Experiment gives AuSn (P63/mmc) a = 4.322, c = 5.523 Å (NiAs-type hexagonal, literature experimental structure). Within revPBE+D3, delta-AuSn [P63/mmc] is found to have a lattice constant a of 4.311 Å and a cell parameter along the c axis of 5.586 Å.
As measured, FeNi3 (Pm-3m) has a = 3.552 Å (Cu3Au (L1_2) type, ordered state). L12 FeNi$_3$ was studied in RPBE, where its lattice constant a equals 3.579 Å.
When K4 Nb2 S11 (Pca21) is measured, a = 13.107, b = 7.471, c = 17.966 Å (293 K, diffraction, on the paper's own axes). orthorhombic K4 Nb2 S11 [Pca2$_1$] was studied in r2SCAN, where its lattice constant a equals 13.284 Å, its length of lattice vector b equals 7.484 Å and its cell parameter along the c axis equals 18.089 Å.
Experimentally, K4Si23 (Pm-3n) has a = 10.275 Å (clathrate I). K4Si23 [Pm-3n] was studied in LDA, where its lattice constant a equals 10.188 Å.
monoclinic Hg3 Te4 Tl2 [C2/c] was studied in revPBE+D3, where its lattice constant a equals 12.425 Å, its length of lattice vector b equals 7.511 Å, its cell parameter along the c axis equals 13.441 Å and its angle between the a and c axes equals 117.21 °.
In experiments on Na3Li(SO4)2·6H2O (R3c), a = 8.44, c = 30.19 Å. Within r2SCAN+rVV10, rhombohedral Na$_3$Li(SO$_4$)$_2$·6H$_2$O [R3c] is found to have a lattice constant a of 8.307 Å and a cell parameter along the c axis of 29.801 Å.
As measured, YAsO4 (I41/amd) has a = 7.039, c = 6.272 Å (chernovite, single crystal). chernovite (YAsO$_4$) was studied in HSE06+D3, where its lattice constant a equals 7.008 Å and its cell parameter along the c axis equals 6.260 Å.
Experimentally, Bi4 Ge3 O12 (I-43d) has a = 10.527 Å (eulytite type). Within vdW-DF3-opt2, cubic Bi4 Ge3 O12 [I$\bar{4}$3d] is found to have a lattice constant a of 10.535 Å.
In the lab, Ga4 Mn1 (Im-3m) shows a = 5.596 Å (cubic PtHg4 type, 300 K, powder X-ray diffraction). Within vdW-DF3-opt2, cubic Ga4 Mn1 [Im$\bar{3}$m] is found to have a lattice constant a of 5.568 Å.
Experimentally, ZrC (Fm-3m) has a = 4.683 Å (NaCl type, 296 K). rock-salt ZrC [Fm$\bar{3}$m] was studied in r2SCAN+rVV10, where its lattice constant a equals 4.703 Å.
In the lab, CrH (P63/mmc) shows a = 2.719, c = 4.433 Å (powder, 8 K, neutron diffraction). anti-NiAs-type CrH was studied in optB86b-vdW, where its lattice constant a equals 2.659 Å and its cell parameter along the c axis equals 4.322 Å.
Experimentally, SnS2 (P-3m1) has a = 3.649, c = 5.902 Å (CdI2 type, single crystal, X-ray diffraction). 2H-SnS$_2$ [P$\bar{3}$m1] was studied in r2SCAN, where its lattice constant a equals 3.675 Å and its cell parameter along the c axis equals 6.257 Å.
Experimentally, Cs2 Hg1 S8 Sn3 (P212121) has a = 7.667, b = 12.341, c = 17.901 Å (293 K, diffraction, on the paper's own axes). orthorhombic Cs2 Hg1 S8 Sn3 [P2$_1$2$_1$2$_1$] was studied in PBE, where its lattice constant a equals 7.897 Å, its length of lattice vector b equals 13.550 Å and its cell parameter along the c axis equals 18.247 Å.
Experiment gives Ce1 Rh3 (Pm-3m) a = 4.012 Å (Cu3Au type). cubic Ce1 Rh3 [Pm$\bar{3}$m] was studied in r2SCAN+D3, where its lattice constant a equals 4.011 Å.
As measured, Mn2 Ti1 (P63/mmc) has a = 4.81, c = 7.88 Å (MgZn2 type (C14)). hexagonal Mn2 Ti1 [P6$_3$/mmc] was studied in optB88-vdW, where its lattice constant a equals 4.712 Å and its cell parameter along the c axis equals 7.797 Å.
In the lab, Rb2O (Fm-3m) shows a = 6.74 Å (fluorite, X-ray diffraction). Within PBE, antifluorite Rb2O [Fm-3m] is found to have a lattice constant a of 6.872 Å.